Computed values

Task: estimate the r2SCAN result for hexagonal HfWN2 (space group P-6m2, no. 187) (at 8 GPa).
Answer: length of lattice vector a 2.920 angstrom, c lattice constant 5.730 angstrom, theoretical density 15.32 g/cc, average nearest-neighbor distance 2.168 angstrom, shortest center-to-vertex distance in the N coordination polyhedron 2.121 angstrom and relative change in volume ΔV/V0 -2.443 %

Task: estimate the PW91 result for tetragonal PbZrO3 (space group P4mm, no. 99) (-2% biaxial strain in the (001) plane).
Answer: theoretical VBM–CBM gap 2.23 eV

Task: estimate the PET-OMat-S (machine-learned potential) result for orthorhombic BaSi6 (space group Cmcm, no. 63).
Answer: mean atomic volume 20.3 Å3/atom
Experiment gives it a volume of 19.84 Å³/atom (293 K, diffraction).

Q: What does r2SCAN+D3(BJ) give for tetragonal SnS2 (space group P4_2/nmc, no. 137)?
A: The wavenumber of the lowest-lying optical phonon at the Brillouin zone centre (negative if imaginary) is 37.56 cm⁻¹.

Task: estimate the WC result for ScInN2 (space group C2/m) (+4.5% biaxial strain in the (001) plane).
Answer: theoretical smallest direct gap 0.798 eV

Task: estimate the PBE+D3(BJ) result for Ge3SiO8 (space group R-3) (+1.6% uniaxial strain along [1-100]).
Answer: average electron effective mass 0.20 mₑ

Task: estimate the MS2 result for Na2YTe2F (space group Cmmm) (remark: doubtful: it includes the strain energy of another functional's geometry).
Answer: E_f -1.72 eV per atom

Q: What does PBEsol give for orthorhombic Cs2LiSbBr6 (space group Amm2, no. 38)?
A: The average electron effective mass is 0.14 mₑ.

Q: What does LAK give for hexagonal GaCrP (space group P-62m, no. 189) (remark: doubtful: it includes the strain energy of another functional's geometry)?
A: The E_f is 0.21 eV per atom.

Task: estimate the rev-vdW-DF2 result for WMoO6 (space group P21/m) (-1% uniaxial strain along [001]).
Answer: length of lattice vector a 3.843 angstrom, b-axis lattice constant 3.741 angstrom, c lattice constant 14.07 angstrom, theoretical density 6.174 g/cc, average nearest-neighbor distance 1.788 angstrom and shortest center-to-vertex distance in the Mo coordination polyhedron 1.683 angstrom

Task: estimate the LDA result for trigonal ordered Sn0.25Ge0.75 (space group P3m1, no. 156) (+2.4% uniaxial strain along [0001], other dimensions held).
Answer: strain energy 5.829 meV atom⁻¹ and applied uniaxial stress (σ > 0 for tension) 2.984 GPa

Task: estimate the r2SCAN+D3(BJ) result for monoclinic ordered Ge0.5Si0.5O2 (space group P2_1, no. 4) (remark: doubtful).
Answer: direction-averaged hole mass mh (harmonic mean) 2.774 mₑ

Q: What does PET-MAD-S 1.6 (machine-learned potential) give for tetragonal PbSiGe2 (space group P-4m2, no. 115) (+4.5% shear strain between [100] and [001])?
A: The strain energy is 6.176 meV atom⁻¹ and the shear stress is 1.655 GPa.

Q: What does PBEsol give for rhombohedral Li4Mn3NiO8 (space group R-3m, no. 166) (remark: not the ground state)?
A: The theoretical density is 4.779 g/cc, the average nearest-neighbor distance is 1.978 angstrom, the length of lattice vector a is 5.651 angstrom, the c lattice constant is 14.29 angstrom and the mean bond length between the Mn site and its 6 nearest neighbours is 1.941 angstrom.

Task: estimate the r2SCAN result for orthorhombic W2TeO9 (space group Cmmm, no. 65) (remark: doubtful: it includes the strain energy of another functional's geometry).
Answer: E_f -1.83 eV per atom

Task: estimate the SevenNet-0 (machine-learned potential) result for Na2Cu4S3 (space group C2/m) (+2.4% biaxial strain in the (010) plane, other dimensions held).
Answer: strain energy 5.166 meV atom⁻¹ and average in-plane stress (σxx + σyy)/2 (tensile > 0) 2.006 GPa

Task: estimate the GFN1-xTB (tight binding) result for rhombohedral AlB4N5 (space group R3m, no. 160).
Answer: stiffness matrix element C33 652.4 GPa, stiffness matrix element C44 172.2 GPa, Voigt-Reuss-Hill Poisson ratio ν_VRH 0.209, HV (empirical estimate) 31.86 GPa, polycrystalline P-wave velocity 13.07 km/s and transverse sound velocity vt of the polycrystalline aggregate 7.927 km/s

Q: What does PBEsol give for monoclinic InSc3O6 (space group Cm, no. 8) (+3.6% biaxial strain in the (010) plane)?
A: The mean atomic volume is 12.9 Å3/atom.

Q: What does revPBE give for Mg2CdZnSe4 (space group C2/m) (remark: doubtful)?
A: The average electron effective mass is 0.23 mₑ.

Q: What does PBEsol give for hexagonal GaI3O9 (space group P6_3, no. 173)?
A: The mean atomic volume is 14.2 Å3/atom.
In the lab, GaI3O9 (P63) shows a volume of 14.56 Å³/atom (290 K, diffraction).

Task: estimate the r2SCAN result for monoclinic ordered Si0.5Ge0.5 (space group P2_1/m, no. 11) (-2% biaxial strain in the (001) plane) (remark: without LO-TO splitting).
Answer: highest Γ-point phonon frequency 505 cm⁻¹
In the lab, Si0.5Ge0.5 (diamond-type random alloy, Fd-3m) shows a highest zone-centre phonon of 490 cm⁻¹ (film, 300 K, Raman scattering).

Task: estimate the PBE result for orthorhombic V5Pd9P7 (space group Amm2, no. 38).
Answer: net magnetization 0.21 μB/atom

Task: estimate the revPBE result for rhombohedral Ru2CoNi (space group R-3m, no. 166).
Answer: net magnetization 0.25 μB/atom

Task: estimate the SevenNet-0 (machine-learned potential) result for CuAsTe2 (space group R-3m).
Answer: stiffness matrix element C44 30.83 GPa, Voigt-Reuss-Hill Poisson ratio ν_VRH 0.351, polycrystalline P-wave velocity 3.703 km/s, transverse sound velocity vt of the polycrystalline aggregate 1.776 km/s and elastic Debye temperature θD 207.7 K